Computed values

Compound & Symmetry & System & expt. & Functional & Remark & Highest-frequency Γ mode without LO–TO splitting [cm⁻¹] \\
\hline
NiLaCa2Sr & P4/mmm, No. 123 & (100) biaxial strain, ε∥ = -2.25%, ε⊥ = 0 & - & PBEsol & without LO-TO splitting & 218 \\
AgNa2Cl3 & Immm, No. 71 & (001) biaxial strain, ε∥ = +2%, ε⊥ = 0 & - & PBE0 & without LO-TO splitting & 159 \\
ordered BCl1.5I1.5 & P-6, No. 174 & at 1 gigapascals & - & optPBE-vdW & without LO-TO splitting & 884 \\
MgCdS2 & Pmmn & - & - & r2SCAN & without LO-TO splitting & 291 \\
AgLi4NBr2 & R-3m & on the lattice of NaLi4NBr2 & - & MACE-MPA-0 (machine-learned potential) & without LO-TO splitting & 613 \\
TaRu5Si4 & P4/mmm & -0.75% biaxial strain in the (110) plane & - & r2SCAN & without LO-TO splitting & 466 \\
Ga6In2Se7S & P3m1, No. 156 & biaxially strained by -0.5% in the (0001) plane & - & PET-MAD-S 1.6+D3(BJ) (machine-learned potential) & without LO-TO splitting & 325 \\
ZrGe & Cmcm, No. 63 & biaxially strained by +1.5% in the (001) plane & - & HSE12 & without LO-TO splitting & 256 \\
ZnTi2Ge3 & Amm2, No. 38 & biaxially strained by +1% in the (100) plane & - & PBEsol & without LO-TO splitting & 308 \\
cubic AlP & - & uniaxial strain ε = +2.4% along [111] & unstrained AlP (F-43m): zone-centre TO phonon 54.6 meV (300 K) & r²SCAN+D3(BJ)-ATM & without LO-TO splitting & 440 \\
Ba3NF3 & P2_1/m, No. 11 & - & - & HSE06 & without LO-TO splitting & 385 \\
InB4N5 & Imm2, No. 44 & at 4.5 gigapascals & - & r2SCAN & without LO-TO splitting & 1146 \\
Sr2Cd4AlInSi2 & C2 & at 1.5 GPa & - & PET-OMAD-S (machine-learned potential) & without LO-TO splitting & 333 \\
Mn2V3TaTi4 & Amm2, No. 38 & uniaxial strain ε = +2% along [100] & - & PET-OMAD-S (machine-learned potential) & without LO-TO splitting & 297 \\
SnCa2O4 & I4/mmm, No. 139 & - & - & PBEsol & without LO-TO splitting & 758 \\
ordered MgSe0.25Te0.75 & R3m, No. 160 & - & - & r2SCAN & without LO-TO splitting & 307 \\
Mg2Cu3In & Cmmm & - & - & r2SCAN & without LO-TO splitting & 291 \\
Ba2Au4ZnGaIn2 & C222 & -1% biaxial strain in the (001) plane & - & MACE-MPA-0 (machine-learned potential) & without LO-TO splitting & 137 \\
ordered AlP0.6As0.4 & Cm, No. 8 & - & - & MACE-MPA-0 (machine-learned potential) & without LO-TO splitting & 416 \\
Ag3Pt & C2/m, No. 12 & - & - & PBEsol & without LO-TO splitting & 192 \\
InCu2Mg3 & P4/mmm, No. 123 & - & - & r2SCAN & without LO-TO splitting & 269 \\
cubic ZnO2 & - & - & - & BLYP & without LO-TO splitting & 794 \\
NbW3Ru2C3 & P3m1 & - & - & PBEsol & without LO-TO splitting & 648 \\
CuC2N3 & Cmcm, No. 63 & biaxially strained by +2% in the (010) plane & unstrained CuC2N3 (Cmcm): highest zone-centre phonon 2294 cm⁻¹ (powder, Raman and infrared spectroscopy) & rVV10 & doubtful: it relaxed to a cell whose proportions differ from the given one's by over 8%; without LO-TO splitting & 2360 \\